Computed values

* Pbam PbZrO₃(100)/F4̄3m BeS(110) stack: r²SCAN+rVV10 interfacial work of separation 0.681 J m-2, shortest nearest-neighbor distance across the interface 1.52 Å, interfacial dipole energy -1.19 eV
* Al(111) on SrF2(111) (fluorite structure): r²SCAN+rVV10 with HSE06 band edges Schottky barrier to the conduction band 2.09 eV
* P4/mmm FeNi(001)/Fm3̄m TiC(100) stack, fit 2: r²SCAN+rVV10 interfacial work of separation 3.39 J m-2, shortest nearest-neighbor distance across the interface 2.13 Å, junction contact potential 0.415 eV
* P4/mmm CoPt(100)/P4̄m2 HgCdTe₂(100) [zincblende (110)] stack: r²SCAN+rVV10 (remark: this method failed a lab check: work of separation) interfacial work of separation 1.93 J m-2
* P4₂/mnm TiO₂(100)/Fm3̄m PbTe(100) heterojunction: r²SCAN+rVV10 with HSE06 band edges valence band lineup (film measured from the substrate) -3.14 eV, conduction band lineup (film measured from the substrate) -0.152 eV
* P212121 Ag2GeO3(001) on P42/mnm SnO2(110), fit 2: r²SCAN+rVV10 interfacial work of separation 1.73 J m-2, shortest nearest-neighbor distance across the interface 2.07 Å, interfacial dipole energy -0.328 eV
* P63/mmc PtSb(10-10) on I-42d ZnSnP2(101): r²SCAN+rVV10 shortest nearest-neighbor distance across the interface 2.35 Å, interfacial dipole energy 0.320 eV
* Fm3̄m Li₂S(111)/Pnma Sr₂Si(100) heterojunction: r²SCAN+rVV10 with HSE06 band edges valence band lineup (film measured from the substrate) -3.08 eV, conduction band lineup (film measured from the substrate) 0.451 eV
* Fm3̄m HfO₂(110)/C2/m SrBi₂O₄(100) stack: r²SCAN+rVV10 interfacial work of separation 0.994 J m-2, shortest nearest-neighbor distance across the interface 2.19 Å, interfacial dipole energy 0.982 eV
* Sc₀.₅Sn₀.₅O₁.₀₇N₀.₄₆/4H-SiC stack: dielectric-dependent PBE0 (remark: a learned potential made the glass) calculated gate dielectric bandgap 3.07 eV
* I4/mmm ZrAl₃(101)/R3m GeTe(112̄0) stack: r²SCAN+rVV10 shortest nearest-neighbor distance across the interface 2.46 Å, interfacial dipole energy -0.545 eV
* P6₃22 BaAl₂O₄(0001)/P6₃/mmc BaAgP(0001) stack: r²SCAN+rVV10 interfacial work of separation 1.17 J m-2, shortest nearest-neighbor distance across the interface 2.47 Å, interfacial dipole energy 1.74 eV
* Fm3̄m PbSe(100)/R3̄m KNdS₂(101̄4) heterojunction: r²SCAN+rVV10 with HSE06 band edges (remark: 4f levels left out) valence band lineup (film measured from the substrate) 1.80 eV, conduction band lineup (film measured from the substrate) -0.965 eV
* orthorhombic Ca₃AsN: DFT (r2SCAN) volume per atom 21.3 A^3/atom; vs lab value: volume = 21.54 Å³/atom (diffraction)
* corundum (Al₂O₃): an optimally tuned hybrid (PBE-based) calculated direct–fundamental bandgap difference (optimally tuned hybrid functional) 0.00 eV, optimally tuned short-range exact-exchange fraction 35.5 %, ⟨r²⟩ − ⟨r⟩² of the Wannier function used for tuning 0.83 Å²
* Pm3̄m TmTl(100)/P4/nmm WO₃(001) stack: r²SCAN+rVV10 shortest nearest-neighbor distance across the interface 2.14 Å, interfacial dipole energy -2.34 eV
* P-3m1 MgBr2(0001) on P42/mnm SnO2(101), fit 4: r²SCAN+rVV10 with HSE06 band edges valence band lineup (film measured from the substrate) 0.606 eV, conduction band lineup (film measured from the substrate) 3.21 eV
* P4/nmm AcOCl(001)/Fd3̄m Si(100) heterojunction: r²SCAN+rVV10 with HSE06 band edges valence band lineup (film measured from the substrate) -3.13 eV, conduction band lineup (film measured from the substrate) 1.45 eV
* CaO(001)/Sn(100) interface: r²SCAN+rVV10 (remark: this method failed a lab check: a work of adhesion's change between two substrates) interfacial work of separation 0.640 J m-2, work of adhesion (limited to the metal's work of cohesion) 0.642 J m-2, wetting angle 85.4 degrees
* P63mc ZnO(11-20) on I-4 Cu2ZnSnS4(100), fit 2: r²SCAN+rVV10 with HSE06 band edges valence band lineup (film measured from the substrate) -1.10 eV, conduction band lineup (film measured from the substrate) 0.0903 eV
* Cmcm FeAl₆(100)/F4̄3m YNiSb(110) stack: r²SCAN+rVV10 shortest nearest-neighbor distance across the interface 2.38 Å, interfacial dipole energy 0.305 eV
* I4/mmm In(101)/P6₃/mmc V₂AlC(0001) stack: r²SCAN+rVV10 interfacial work of separation 2.98 J m-2, shortest nearest-neighbor distance across the interface 2.67 Å, junction contact potential -0.926 eV
* R-3m NaYS2(10-14) on Immm K2PtS2(011): r²SCAN+rVV10 interfacial work of separation 0.393 J m-2, shortest nearest-neighbor distance across the interface 3.05 Å, interfacial dipole energy 0.882 eV
* InP(110)–Pt interface: DFT (r2SCAN) interface energy -1.20 J m-2